Simulation summary

The (001) surface plane of Nb2W3Mo2 (space group C2/m) (14.0 Å film) was studied in r2SCAN (remark: doubtful: it includes the strain energy of another functional's geometry), where its surface energy per unit area equals 3.8 J/m².

SrPbHfZrO6 (space group R3m) was studied in SevenNet-0 (machine-learned potential) (remark: doubtful: the cell and its end members may not have kept one structure), where its mixing energy relative to Pb2HfZrO6 and Sr2HfZrO6 in the R3m structure equals 0.646 meV atom⁻¹.

The (100) surface plane of GeSi5 (space group Imm2) (5.8 Å film, hydrogen-capped) was studied in SCAN (remark: doubtful: it includes the strain energy of another functional's geometry), where its E_surf with the bulk solid and H2 molecules as reference states equals 0.155 J/m².

Within PBE+D3(BJ), an atomically thin sheet of 10H-lead iodide (2 layers) is found to have an average nearest-neighbor distance of 3.242 angstrom, a thickness d from the bottommost to the topmost atom of 10.80 angstrom and an average spacing between adjacent layers of 7.002 angstrom.

Within r2SCAN, SnGeHf2O8 (space group Imm2) is found to have a cell volume per atom of 12 Å3/atom.

The (11-20) surface plane of SnGeSeTe (space group R3m) (8.4 Å film) was studied in revPBE (remark: doubtful: it includes the strain energy of another functional's geometry), where its surface energy per unit area equals 0.2 J/m².

Within PET-MAD-S 1.6 (machine-learned potential), AgMg2GaSe2S2 (space group Pmn21) is found to have a formation energy from the elements of -1.1 eV per atom.

V_Fe^× in FePt4Ni3 (space group P-4m2) (32-atom cell) was studied in LDA (remark: doubtful), where its total magnetic moment per cell equals 18.82 Bohr magnetons.

ordered NiGe0.5Si0.5 (space group Pmn21) was studied in MACE-MPA-0 (machine-learned potential), where its bulk modulus K equals 148 GPa.

Within PBE, the (001) surface plane of ScLuO3 (space group C2/m) (11.7 Å film) is found to have an average nearest-neighbor distance of 2.099 angstrom, a geometric slab thickness excluding atomic radii of 10.38 angstrom and a smallest interatomic separation of 1.998 angstrom.

Ta2NbVO10 (space group Pm) was studied in PBEsol (remark: doubtful), where its average electron effective mass equals 1.90 m0.

The (110) surface of Li3Cl2I (space group I4/mmm) (13.7 Å film) was studied in WC, where its surface energy per unit area equals 0.0 J/m².

In2Ga3As4Sb (space group Cm) was studied in PBEsol, where its cell volume per atom equals 26 Å3/atom.

Ti_Ta (8-fold site) in Ta2Se (space group P4/nmm) (1 in 16) was studied in vdW-DF-C09, where its DOS within ~0.4 eV of EF equals 0.506 states/eV per atom.

Y9ScIn2N12 (space group C2/m) was studied in PBE, where its formation energy from the elements equals -1.4 eV per atom.

Within LDA, the (110) surface of L10 PtFe (space group P4/mmm) (9.5 Å film) is found to have a DOS within ~0.2 eV of EF of 0.954 states/eV per atom, a spin polarization near the Fermi level of -46.31 % and a largest local spin magnetic moment μ_spin of 2.978 Bohr magnetons.

Within PBE, LaAlO3 (space group I4/mcm) is found to have a cell volume per atom of 11 Å3/atom. When LaAlO3 (Pm-3m) is measured, the volume is 11.08 Å³/atom (diffraction).

The (001) surface plane of B20 RuGe (9.7 Å film) was studied in PBEsol, where its surface energy per unit area equals 1.9 J/m².

Within PBE, Vac_N^× (next to 2 Nb and 4 V) in NbVN2 (space group Pmm2) (32-atom cell, from the pure elements) is found to have a formation energy of 3.7 eV.

YRu2Si2 (space group I4/mmm) was studied in SevenNet-l3i5 (machine-learned potential), where its cell volume per atom equals 17 Å3/atom.

Within revPBE, the (110) surface plane of B2 RuTi (space group Pm-3m) (13.1 Å film) (remark: doubtful: it includes the strain energy of another functional's geometry) is found to have a surface energy per unit area of 2.5 J/m².

The (010) surface of NiAl3 (space group P21/m) (8.6 Å film) was studied in PW91 (remark: doubtful), where its DOS within ~0.2 eV of EF equals 0.348 states/eV per atom.

La2MnGa6 (space group Fm-3m) was studied in PW91, where its total magnetic moment per atom equals 0.3 μB/atom.

The (11-20) surface plane of InAlO3 (space group R3c) (10.3 Å film) was studied in rev-vdW-DF2, where its calculated energy band gap equals 1.8 eV.